DFT results

| compound | symmetry | case | functional | remark | result | observed |
|---|---|---|---|---|---|---|
| MoN5W4 | P-6m2 | O-for-N substitution (site 1 of 3), site fraction 1/20 | optB88-vdW | doubtful: the cells may differ in a second way, such as a distortion that only some of them made, so their differences needn't come from the stated change | D(E) averaged from about 0.4 eV below to about 0.4 eV above EF 0.500 states/eV per atom | - |
| Mo4Se3Te5 | Pm | - | LDA | - | D(E) averaged from about 0.4 eV below to about 0.4 eV above EF 0.326 states/eV per atom | - |
| D024 Pd3Ti | - | - | LDA | - | D(E) averaged from about 0.4 eV below to about 0.4 eV above EF 0.360 states/eV per atom | - |
| CoNiAsP | Pmm2 | - | LDA | - | D(E) averaged from about 0.4 eV below to about 0.4 eV above EF 0.570 states/eV per atom | - |
| B2FeNi | Amm2 | neutral B vacancy (site 2 of 2), 24-site supercell | GGA-PBEsol | - | D(E) averaged from about 0.4 eV below to about 0.4 eV above EF 0.496 states/eV per atom; spin polarization around the Fermi energy -13.73 %; total spin moment ms of the cell 4.605 μB; highest spin moment of any atom 1.165 μB | - |
| Li4Mg2PbSn | R-3m | - | GGA-PBEsol | - | D(E) averaged from about 0.4 eV below to about 0.4 eV above EF 0.226 states/eV per atom | - |
| fcc Ir | Fm-3m | - | r²SCAN | - | D(E) averaged from about 0.4 eV below to about 0.4 eV above EF 0.949 states/eV per atom; Drude plasma energy ħω_p averaged over directions 10.55 eV; directionally averaged resistivity–mean free path product 3.768 10⁻¹⁶ Ω m² | Ir (Fm-3m): product of resistivity and mean free path 3.8 10⁻¹⁶ Ω m² (film, 295 K, by Fuchs' model, Fuchs-Sondheimer fit of resistivity against thickness) |
| Al6Zn | R-3m | - | GGA-PBE | - | D(E) averaged from about 0.4 eV below to about 0.4 eV above EF 0.358 states/eV per atom | - |
| Al3CuIrMo3 | P3m1 | neutral Cu antisite on the Al site (next to 3 Al, 3 Cu, 1 Ir and 4 Mo), 32-site supercell | LDA | - | D(E) averaged from about 0.4 eV below to about 0.4 eV above EF 0.586 states/eV per atom | - |
| HfN5Nb2Ti2 | C2/m | neutral Hf antisite on the Nb site, 30-site supercell | GGA-PBE | - | D(E) averaged from about 0.4 eV below to about 0.4 eV above EF 0.390 states/eV per atom | - |
| MnP-type GePt | - | - | GGA-PBEsol | - | D(E) averaged from about 0.4 eV below to about 0.4 eV above EF 0.273 states/eV per atom | - |
| fcc Pd | - | neutral vacancy, 27-site supercell | GGA-PBEsol | doubtful | D(E) averaged from about 0.4 eV below to about 0.4 eV above EF 1.564 states/eV per atom | - |
| S2Se2SnZr | P2/m | P-for-Se substitution, 25% P substitution | PBE+D3(BJ) | doubtful | D(E) averaged from about 0.4 eV below to about 0.4 eV above EF 0.351 states/eV per atom | - |
| Nb2O8VW | Cmm2 | neutral Nb vacancy (site 2 of 2), 24-site supercell | GGA-PBEsol | not the ground state | D(E) averaged from about 0.4 eV below to about 0.4 eV above EF 0.254 states/eV per atom; spin polarization around the Fermi energy 56.25 %; total spin moment ms of the cell 2.956 μB; highest spin moment of any atom 1.069 μB | - |
| Pd2Pt3 | C2/m | - | r2SCAN+rVV10 | doubtful | D(E) averaged from about 0.4 eV below to about 0.4 eV above EF 1.429 states/eV per atom | - |
| MoN2W | P3m1 | - | r²SCAN | - | D(E) averaged from about 0.4 eV below to about 0.4 eV above EF 0.646 states/eV per atom | - |
| AsC2NbTa2 | Pm | - | LAK | - | D(E) averaged from about 0.4 eV below to about 0.4 eV above EF 0.504 states/eV per atom | - |
| Ge4MoSi4Ti2W | C2 | - | r²SCAN | - | D(E) averaged from about 0.4 eV below to about 0.4 eV above EF 0.345 states/eV per atom; formation energy referenced to the C2 phases of TiMoGe2Si2 and TiWGe2Si2 -0.189 meV per atom | - |
| Nb2W2S5Se3 | Pm | - | GGA-PBE | doubtful: the average over energy may be far from the value at the Fermi level itself, and can even change the other way | D(E) averaged from about 0.4 eV below to about 0.4 eV above EF 0.361 states/eV per atom | - |
| orthorhombic PtSi | - | - | r²SCAN | - | D(E) averaged from about 0.4 eV below to about 0.4 eV above EF 0.230 states/eV per atom | - |
| Co2NiSi2V | Pmn21 | - | GGA-PBE | - | D(E) averaged from about 0.4 eV below to about 0.4 eV above EF 0.990 states/eV per atom | - |
| C5Nb3W3 | Cm | - | GGA-PBE | - | D(E) averaged from about 0.4 eV below to about 0.4 eV above EF 0.420 states/eV per atom | - |
| CuMg6Sb | Amm2 | Cd-for-Mg substitution (next to 2 Cu and 10 Mg), 16.7% Cd substitution | rSCAN | - | D(E) averaged from about 0.4 eV below to about 0.4 eV above EF 0.289 states/eV per atom | - |
| Nb2SSe3 | P3m1 | N substituting for S, 1 in 4 | PBE+D2 | doubtful | D(E) averaged from about 0.4 eV below to about 0.4 eV above EF 0.664 states/eV per atom | - |
| Hf2N4NbTi | Pmn21 | - | r2SCAN+rVV10 | - | D(E) averaged from about 0.4 eV below to about 0.4 eV above EF 0.339 states/eV per atom | - |
| Co2Ge2Y | I4/mmm | - | r²SCAN | - | D(E) averaged from about 0.4 eV below to about 0.4 eV above EF 0.572 states/eV per atom | - |
| EuP12Ru4 | Im-3 | - | LDA | doubtful | D(E) averaged from about 0.4 eV below to about 0.4 eV above EF 0.362 states/eV per atom; spin polarization around the Fermi energy 45.71 % | - |
| Al3Cu2Ir | Cmmm | neutral Cu antisite on the Al site (8-fold site), 24-site supercell | GGA-PBEsol | - | D(E) averaged from about 0.4 eV below to about 0.4 eV above EF 0.246 states/eV per atom | - |
| Li6NaSc | R-3m | Zn-for-Li substitution (next to 4 Li, 1 Na and 3 Sc), site fraction 1/24 | optB86b-vdW | - | D(E) averaged from about 0.4 eV below to about 0.4 eV above EF 0.767 states/eV per atom | - |
| N2Zr3 | R-3c | - | GGA-PBEsol | - | D(E) averaged from about 0.4 eV below to about 0.4 eV above EF 0.456 states/eV per atom | - |
| Al5GaN5P | P3m1 | Hg-for-Al substitution (site 2 of 5), site fraction 1/15 | LDA | - | D(E) averaged from about 0.4 eV below to about 0.4 eV above EF 0.029 states/eV per atom | - |
| InN3Ti2 | P-3m1 | neutral N vacancy (next to 6 Ti), 24-site supercell | GGA-PBE | doubtful | D(E) averaged from about 0.4 eV below to about 0.4 eV above EF 0.352 states/eV per atom | - |